CaScCu₂Ga₂ [P3̄m1, No. 164] was studied in PET-OMAD-S (machine-learned potential), where its V/N equals 18 Å³/atom. The (001) surface of Zr2Ge [P4/nmm] (7.7 Å film) was studied in r2SCAN+rVV10, where its work function φ equals 3.1 eV. A (100) slab of MgHg₂Zn₂Te₅ [Imm2, No. 44] (d_slab = 6.7 Å) was studied in HSE06, where its calculated min. direct gap equals 1.654 eV. Within HSE12s, La₃Pt₂AuIn₃ [P6̄2m, No. 189] is found to have a calculated energy gap of 0.0 eV. Within HSE06, a (110) slab of Ti₂NbCN₂ [I4/mmm, No. 139] (d_slab = 8.6 Å) is found to have a calculated energy gap of 0.0 eV. A Na(Gd) center in A-type gadolinium sesquioxide (dopant: Na, 25%) was studied in LDA, where its total magnetization of the cell equals 19 μ_B and its largest on-site spin moment equals 6.825 μ_B. A neutral Ta-on-Mo antisite (site 1 of 3) in Ta3Mo3C4 [P4mm] (40-atom cell) was studied in r2SCAN, where its average DOS within approximately ±0.4 eV of the Fermi level equals 0.452 states/eV per atom. Within HISS, MgAg₃ZnGa [P2₁/m, No. 11] is found to have a calculated energy gap of 0.0 eV. Within HSE06, the (100) surface of K2SnBr4 [C2/m] (6.2 Å film) is found to have an ionization potential (IP) of 5.5 eV. Sn₂Ge₈S₂TeSe₇ [Pm, No. 6] was studied in PBEsol, where its mixing energy relative to SnGe₄SSe₄ and SnGe₄STe₄ in the R3m structure equals 4.767 meV atom⁻¹. Within LDA, a (100) slab of Ag₄TeO₅ [I4/m, No. 87] (d_slab = 12.4 Å) is found to have an average DOS within approximately ±0.2 eV of the Fermi level of 0.552 states/eV per atom. Within HSE06, the (100) surface of Mg3Rh2Zn4 [C2/m] (16.6 Å film) is found to have a calculated energy gap of 0.0 eV. CdNiC₂O₆ [R3̄, No. 148] was studied in r2SCAN, where its calculated widest band gap in the vicinity of the Fermi level equals 2.987 eV and its calculated gap between the highest occupied and lowest unoccupied levels equals 2.987 eV. A (110) slab of Ti₃Mo₂Pt [P4/mmm, No. 123] (d_slab = 4.4 Å) was studied in EAM (force field), where its γ_surf equals 1.7 J/m2. Within PBEsol+D3(BJ), Hg₃Zn₁₂S₃As₂Se₁₀ [Cm, No. 8] (pair in the middle configuration) (remark: doubtful) is found to have a total magnetization of the cell of 0.000 μ_B. A Ru(Cu) center in stannite-type Cu₂HgSnSe₄ (1/8 substitution) was studied in GAM (remark: doubtful: it includes the strain energy of another functional's geometry), where its substitution energy E_sub equals 2.0 eV. MgNi2P2 [I4/mmm] was studied in LDA (remark: doubtful: it includes the strain energy of another functional's geometry), where its ΔEf equals -0.7 eV atom⁻¹. Within r2SCAN, ThCr2Si2-type BaRu₂As₂ [I4/mmm, No. 139] is found to have an a-axis lattice constant of 4.164 angstrom and a lattice constant c of 12.40 angstrom. In the lab, it shows a = 4.152, c = 12.25 Å (ThCr2Si2-type tetragonal, 300 K, powder XRD). A (101̄1)-oriented slab of Mg₂LaAs₂ (thickness: approx. 10 Å, indexing: ordered cell, substitution: Bi for outermost As) was studied in HISS, where its average DOS within approximately ±0.2 eV of the Fermi level equals 0.474 states/eV per atom. Within LDA, the (001) surface of Zr2Ni7 [C2/m] (6.0 Å film) is found to have an average DOS within approximately ±0.2 eV of the Fermi level of 1.493 states/eV per atom. Within r2SCAN, a Cl(O) center (site 1 of 8) in Ti₂TaNbO₈ [Cm, No. 8] (1/32 substitution) is found to have an average DOS within approximately ±0.4 eV of the Fermi level of 0.419 states/eV per atom. Within HSE06, a (001) slab of FePd₂Ni₆ [C2/m, No. 12] (d_slab = 10.8 Å) is found to have a calculated energy gap of 0.0 eV. InGaAl₂P₄ [P222₁, No. 17] was studied in mBJ, where its calculated widest band gap in the vicinity of the Fermi level equals 2.307 eV and its calculated gap between the highest occupied and lowest unoccupied levels equals 2.307 eV. A (010) slab of K₂VCl₃F [Immm, No. 71] (d_slab = 12.2 Å) was studied in HSE06 (remark: not the ground state), where its mean nearest-neighbour distance equals 2.560 angstrom, its geometric slab thickness excluding atomic radii equals 10.18 angstrom and its minimum distance between any two atoms equals 2.080 angstrom.